First-principles data

AuIrS4 in P2/m, #10, +1.5% isotropic strain within the (001) plane / HSE06 / computed band gap 1.23 eV
Cs2GeCl3Br in I4mm, #107, fixed Cs2SnCl3Br cell / DD-PBE0 (remark: doubtful: differences from other cells or methods may come from unequal k-meshes, smearings or other settings) / computed smallest direct gap 3.603 eV
Ni2Ir2Ru3 in R-3m, #166 / optB86b-vdW / density of states within about 0.2 eV of the Fermi level 1.285 states/eV per atom
ZnCoSr3O6 in R-3c, #167, NM calculation / r2SCAN / density of states within about 0.4 eV of the Fermi level 0.616 states/eV per atom / energy relative to the ferromagnetic start 194.7 meV per Co atom
YPt2NiGa4 in R-3m / PBEsol / density of states within about 0.2 eV of the Fermi level 0.440 states/eV per atom
Bi2Ge2O7 in Fd-3m, #227, under uniaxial strain of +1.2% in the [001] direction / PBEsol / volume 12.0 Å³/atom
MnCo2Al3 in I4/mmm / PET-OMat-S (machine-learned potential) / bulk modulus 161 GPa
Si2H12B2N2 in P21/c, #14 / r2SCAN+rVV10 (remark: doubtful) / hole mass (harmonic mean over directions) 2.550 m_e
BiInSr2O2Te3 in Cm, #8 / r2SCAN / formation energy -1.57 eV/atom
Ga2Ag3Ni3 in Pmmm, #47 / PBEsol / elastic Debye temperature 324.4 K
Na3Ba3Sb2Bi in P-62m, #189 / PBEsol / lowest optical phonon at the zone centre (negative if imaginary) 59.09 cm⁻¹
Ag3MnTi4 in P4/mmm, #123 / MACE-MPA-0 (machine-learned potential) / volume 16.4 Å³/atom
Cu3Ti-type SnCu3 / WC / density of states within about 0.2 eV of the Fermi level 0.265 states/eV per atom
CrCa3N3 in Cmcm, #63, fixed Ca3TiN3 cell / PBEsol / density of states within about 0.4 eV of the Fermi level 0.451 states/eV per atom / spin polarisation near the Fermi level 33.41 % / largest spin moment on one atom 0.600 μB
Ga2AgPSe2 in I-4m2, #119, +1% isotropic strain within the (001) plane / WC (remark: doubtful: the gap is so narrow that the bands may be crossed or inverted) / computed smallest direct gap 0.102 eV
NiCo2Ti3Si3 in Amm2, #38 / MACE-MPA-0 (machine-learned potential) / shear modulus (Hill average) 82.32 GPa / Young's modulus (Hill average) 214.9 GPa / Poisson's ratio (Hill average) 0.305 / longitudinal speed of sound in a polycrystal 7.167 km/s / transverse speed of sound in a polycrystal 3.793 km/s / elastic Debye temperature 536.3 K
AuPd2Te6 in P-31m, #162, +2.4% isotropic strain within the (0001) plane / PET-OMAD-S (machine-learned potential) / energy relative to the unstrained cell 8.286 meV/atom / mean in-plane stress, positive in tension 2.251 GPa
Ni7Si in Fm-3m, #225, +2.4% strain along [111], no Poisson relaxation / SevenNet-l3i5 (machine-learned potential) / energy relative to the unstrained cell 6.014 meV/atom / uniaxial stress, positive in tension 7.298 GPa
chalcopyrite GaCuTe2, +1% strain along [110], no Poisson relaxation / r2SCAN / hole mass (harmonic mean over directions) 0.168 m_e / energy relative to the unstrained cell 0.821 meV/atom / uniaxial stress, positive in tension 0.957 GPa [expt.: GaCuTe2 (I-42d): hole mass = 0.65 m_e (powder, doped, 300 K, density-of-states mass from measured Seebeck and Hall data)]
Au2Cs4AsP in Amm2, #38 / TM / hole mass (harmonic mean over directions) 0.873 m_e
PbS2 in P42/nmc, #137 / r2SCAN+D3(BJ) (remark: doubtful: it relaxed to a cell whose proportions differ from the given one's by over 8%) / volume 26.6 Å³/atom
UH2O4 in Cmce, #64, +3% equibiaxial strain in (100), other strain components zero / HSE06 / electron effective mass 4.41 m_e
L11 CoPt / PBEsol / density of states within about 0.2 eV of the Fermi level 1.010 states/eV per atom / mean Fermi velocity 4.102 10⁵ m/s / spin polarisation near the Fermi level -64.26 % / largest spin moment on one atom 1.930 μB [expt.: CoPt (CuAuI type, P4/mmm): ordered moment = 1.6 μB (for Co, ordered)]
YAgRb2F6 in Fm-3m, #225, fixed Rb2KYF6 cell / B3LYP / computed band gap 5.20 eV
In5Al3N4As4 in R3m / r2SCAN / density of states within about 0.4 eV of the Fermi level 0.064 states/eV per atom
BiNiO3 in R-3c / SevenNet-0 (machine-learned potential) / lowest optical phonon at the zone centre (negative if imaginary) -115.5 cm⁻¹
TiFeSb in P63mc / r2SCAN+SOC (remark: doubtful) / computed band gap 0.00 eV
COS in R3m / LDA / computed band gap 4.21 eV
HfFe4Ag in F-43m / LAK / density of states within about 0.2 eV of the Fermi level 0.372 states/eV per atom / spin polarisation near the Fermi level -12.96 % / largest spin moment on one atom 2.676 μB
Hg2Cd2Se3Te in R3m, #160 / PET-OMat-S (machine-learned potential) / lowest optical phonon at the zone centre (negative if imaginary) 16.94 cm⁻¹
PtCo2V3 in P4/mmm, #123 / HSE06 / density of states within about 0.2 eV of the Fermi level 0.763 states/eV per atom
CoFeNb10 in I4/mmm, #139 / PBEsol / magnetic moment 0.04 μB/atom